Computed values

With r2SCAN, we obtain for CaHgAl$_{4}$Ge$_{2}$ [R$\bar{3}$m] a crystal density of 4.893 g/cc, a mean nearest-neighbor separation of 2.641 Å, a lattice parameter a of 4.257 Å, a lattice parameter c of 32.03 Å and an average distance from the Hg site to its 8 nearest neighbors of 2.650 Å.
With PBEsol, we obtain for CsFeSb [P4/nmm] (pressurized to 8 GPa) a crystal density of 7.267 g/cc, a mean nearest-neighbor separation of 2.781 Å, a shortest bond length from Cs to its first coordination sphere of 3.391 Å, a d$_{max}$ from Cs to its first coordination shell of 3.391 Å and a change in cell volume of -35.19 %.
Calculations on W5Ta [P4/mmm] with r2SCAN yield a crystal density of 18.73 g/cc, a mean nearest-neighbor separation of 2.754 Å, a lattice parameter a of 3.187 Å, a lattice parameter c of 9.605 Å and an average distance from the Ta site to its 8 nearest neighbors of 2.792 Å.
Calculations on LaMnSiN [P4/nmm] (collinear AFM, moments changing sign from one (001) plane to the next) with PBEsol yield a crystal density of 6.434 g/cc and a mean nearest-neighbor separation of 2.092 Å.
Calculations on Pb$_{4}$N$_{2}$BrI [R$\bar{3}$m] with r2SCAN yield a crystal density of 8.857 g/cc, a mean nearest-neighbor separation of 2.793 Å, a lattice parameter a of 3.859 Å, a lattice parameter c of 46.38 Å and an average distance from the Pb site to its 3 nearest neighbors of 2.604 Å.
With HSE06, we obtain for MgSiAsP [C2] (C2 ordering) a crystal density of 2.993 g/cc, a mean nearest-neighbor separation of 2.354 Å, a lattice parameter a of 8.215 Å, a b lattice parameter of 10.40 Å, a lattice parameter c of 8.223 Å and an interaxial angle β in the conventional cell of 90.01 degrees.
With rev-vdW-DF2, we obtain for Hf$_{3}$PtSe$_{8}$ [P1] (Cm ordering) a crystal density of 7.782 g/cc and a mean nearest-neighbor separation of 2.622 Å.
Calculations on HfZrB$_{2}$ [P4/mmm] with r2SCAN yield a crystal density of 8.393 g/cc, a mean nearest-neighbor separation of 2.433 Å, a lattice parameter a of 3.440 Å, a lattice parameter c of 4.869 Å and an average distance from the B site to its 6 nearest neighbors of 2.433 Å.
Calculations on Hf$_{15}$Co [Cmmm] with PBEsol yield a crystal density of 13.74 g/cc, a mean nearest-neighbor separation of 2.883 Å, a lattice parameter a of 7.293 Å, a b lattice parameter of 9.602 Å, a lattice parameter c of 9.442 Å and an average distance from the Hf site to its 8 nearest neighbors of 3.012 Å.
With PBEsol, we obtain for WV2O6 [C2] (spins alternating (110) planes) a crystal density of 3.557 g/cc and a mean nearest-neighbor separation of 1.793 Å. In experiments on WV2O6 (trirutile, P42/mnm), the density is 6.64 g/cm³ (powder, X-ray density).
Calculations on SnI$_{3}$Br [Pmn2$_{1}$] with r2SCAN+D3(BJ) yield a crystal density of 4.285 g/cc, a mean nearest-neighbor separation of 2.596 Å, a lattice parameter a of 8.772 Å, a b lattice parameter of 7.188 Å, a lattice parameter c of 7.121 Å and an average distance from the I site to the atoms in its nearest-neighbour shell of 2.676 Å.
With r2SCAN, we obtain for MnCo4Pt [P2/m] a crystal density of 10.93 g/cc, a mean nearest-neighbor separation of 2.475 Å, a lattice parameter a of 4.395 Å, a b lattice parameter of 2.668 Å, a lattice parameter c of 6.297 Å and an interaxial angle β in the conventional cell of 92.56 degrees.
With r2SCAN, we obtain for YScCO [R$\bar{3}$m] a crystal density of 4.334 g/cc, a mean nearest-neighbor separation of 2.216 Å, a lattice parameter a of 3.548 Å, a lattice parameter c of 34.13 Å and an average distance from the Sc site to the atoms in its nearest-neighbour shell of 2.076 Å.
Calculations on Pb$_{2}$CrWO$_{6}$ [Fm$\bar{3}$m] (-0.8% axial strain in the [110] direction) with r2SCAN yield a crystal density of 10.05 g/cc, a mean nearest-neighbor separation of 2.126 Å, a shortest bond length from O to its first coordination sphere of 1.960 Å, a d$_{max}$ from O to its first coordination shell of 1.994 Å and a mean ε$_{trans}$ of 0.261 %.
Calculations on Co$_{7}$AgNi$_{2}$ [P3m1] with r2SCAN yield a crystal density of 9.273 g/cc, a mean nearest-neighbor separation of 2.441 Å, a lattice parameter a of 2.530 Å, a lattice parameter c of 20.61 Å and an average distance from the Ag site to its 12 nearest neighbors of 2.668 Å.
With rVV10, we obtain for PSb2Te4 [R-3m] a crystal density of 5.974 g/cc, a mean nearest-neighbor separation of 3.018 Å, a lattice parameter a of 4.399 Å, a lattice parameter c of 39.06 Å and an average distance from the P site to its 6 nearest neighbors of 2.961 Å.
Calculations on Fe$_{4}$Pt$_{4}$Ni [I4/mmm] with PBEsol yield a crystal density of 14.92 g/cc, a mean nearest-neighbor separation of 2.610 Å, a lattice parameter a of 8.058 Å, a lattice parameter c of 3.643 Å and an average distance from the Fe site to its 12 nearest neighbors of 2.643 Å.
With PBEsol, we obtain for Ti$_{2}$HfVN$_{4}$ [R3m] a crystal density of 8.222 g/cc, a mean nearest-neighbor separation of 2.114 Å, a lattice parameter a of 3.020 Å, a lattice parameter c of 29.25 Å and an average distance from the Ti site to its 6 nearest neighbors of 2.117 Å.
Calculations on Mn5Ni6Si [Immm] with r2SCAN yield a crystal density of 7.497 g/cc, a mean nearest-neighbor separation of 2.468 Å, a lattice parameter a of 3.926 Å, a b lattice parameter of 6.272 Å, a lattice parameter c of 11.78 Å and an average distance from the Ni site to its 8 nearest neighbors of 2.515 Å.
With PBEsol, we obtain for hexagonal InGaO$_{3}$ [P6$_{3}$/mmc] a crystal density of 6.671 g/cc, a mean nearest-neighbor separation of 1.992 Å, a lattice parameter a of 3.329 Å, a lattice parameter c of 12.06 Å and an average distance from the Ga site to its 5 nearest neighbors of 1.938 Å. When it is measured, a = 3.31, c = 12.039 Å (database record of J. Inorg. Nucl. Chem. 30).
With r2SCAN, we obtain for In2Ga2Al2AsN5 [C2] a crystal density of 5.652 g/cc, a mean nearest-neighbor separation of 2.012 Å, a lattice parameter a of 6.803 Å, a b lattice parameter of 28.71 Å, a lattice parameter c of 4.820 Å and an interaxial angle β in the conventional cell of 134.8 degrees.
Calculations on Sn$_{5}$Mg$_{2}$Se$_{3}$Te$_{4}$ [Imm2] with PBEsol yield a crystal density of 5.952 g/cc, a mean nearest-neighbor separation of 2.953 Å, a lattice parameter a of 4.259 Å, a b lattice parameter of 6.101 Å, a lattice parameter c of 29.84 Å and an average distance from the Mg site to its 6 nearest neighbors of 2.931 Å.
Calculations on TiClI$_{3}$ [P6$_{3}$mc] with HSE06+D3 yield a crystal density of 3.429 g/cc and a mean nearest-neighbor separation of 2.383 Å.
Calculations on InAlSb2 [P3m1] with HSE06 yield a crystal density of 4.992 g/cc, a mean nearest-neighbor separation of 2.714 Å, a lattice parameter a of 4.478 Å, a lattice parameter c of 7.382 Å and an average distance from the Sb site to its 4 nearest neighbors of 2.752 Å.
Calculations on Sc3InGa2Al4Sb10 [C2] with HSE06 yield a crystal density of 4.493 g/cc, a mean nearest-neighbor separation of 2.721 Å, a lattice parameter a of 6.254 Å, a b lattice parameter of 32.40 Å, a lattice parameter c of 6.255 Å and an interaxial angle β in the conventional cell of 90.02 degrees.
Calculations on PdPb [Pnma] with PBEsol yield a crystal density of 12.66 g/cc, a mean nearest-neighbor separation of 2.761 Å, a lattice parameter a of 6.394 Å, a b lattice parameter of 4.119 Å, a lattice parameter c of 6.248 Å and an average distance from the Pb site to its 6 nearest neighbors of 2.817 Å.
Calculations on V2CSn [Ama2] with r2SCAN yield a crystal density of 6.004 g/cc, a mean nearest-neighbor separation of 1.990 Å, a lattice parameter a of 3.096 Å, a b lattice parameter of 8.605 Å, a lattice parameter c of 9.659 Å and an average distance from the V site to the atoms in its nearest-neighbour shell of 1.925 Å.
Calculations on Li$_{3}$NpS$_{4}$ [Pmmm] with PBEsol yield a crystal density of 4.377 g/cc and a mean nearest-neighbor separation of 2.516 Å.
With r2SCAN, we obtain for ZnS [P6$_{3}$/mmc] a crystal density of 4.930 g/cc, a mean nearest-neighbor separation of 2.541 Å, a lattice parameter a of 3.592 Å, a lattice parameter c of 5.875 Å and a shortest distance between zinc and a neighbouring atom of 2.541 Å. In experiments on ZnS (phase not stated), the density is 3980 kg/m³ (298 K).
Calculations on PbHg$_{3}$S$_{2}$Se$_{2}$ [Pmm2] (Amm2 ordering) with HSE06 yield a crystal density of 7.113 g/cc, a mean nearest-neighbor separation of 2.643 Å, a lattice parameter a of 4.376 Å, a b lattice parameter of 8.831 Å and a lattice parameter c of 6.228 Å.
With PBEsol, we obtain for Au3Al [I4/mcm] a crystal density of 15.52 g/cc, a mean nearest-neighbor separation of 2.651 Å, a lattice parameter a of 5.507 Å, a lattice parameter c of 8.717 Å and an average distance from the Au site to its 12 nearest neighbors of 2.889 Å.
With r2SCAN, we obtain for MgNi$_{2}$Al [P6$_{3}$/mmc] a crystal density of 5.078 g/cc, a mean nearest-neighbor separation of 2.445 Å, a lattice parameter a of 4.039 Å, a lattice parameter c of 7.809 Å and a shortest distance between nickel and a neighbouring atom of 2.408 Å.